DFT results

alpha-Cs3Sb2Cl9 (P321), -0.75% biaxial strain in the (11-20) plane; BLYP; calculated E_gap: 2.42 eV; vs lab value: unstrained Cs3Sb2Cl9 (P321): band gap = 2.96 eV (powder, diffuse reflectance)
Ca4SnBi (P4mm, #99), at the lattice parameters of Ca4AlBi; r2SCAN+rVV10; DOS within ~0.2 eV of E_F: 0.692 states/eV per atom
Sn2SeTe3 (P3m1), on the lattice of Mo2SeTe3; PBE+D3(BJ); mean distance to the closest neighbouring atom: 2.924 angstrom; mean distance between the tin site and the 6 closest atoms: 2.954 angstrom
CsTlF2 (P4/mmm); PBE; enthalpy of formation: -2.14 eV per atom
BaCaHfZrO6 (F-43m); r2SCAN (remark: doubtful); harmonic mean of the directional hole effective masses: 1.273 m_0
ZrWSSe3 (P3m1); GFN1-xTB (tight binding); minimum optical phonon frequency ω_min at the Γ point (imaginary modes negative): 18.07 cm^-1
β-lithium gallate; GLLB-SC; electron effective mass m*: 0.46 m_0
TiSiC2 (P3m1), P3m1 order with 38% unlike pairs; r2SCAN (remark: doubtful: it includes the strain energy of another functional's geometry); energy relative to the ordered P63mc structure: -15.55 meV atom⁻¹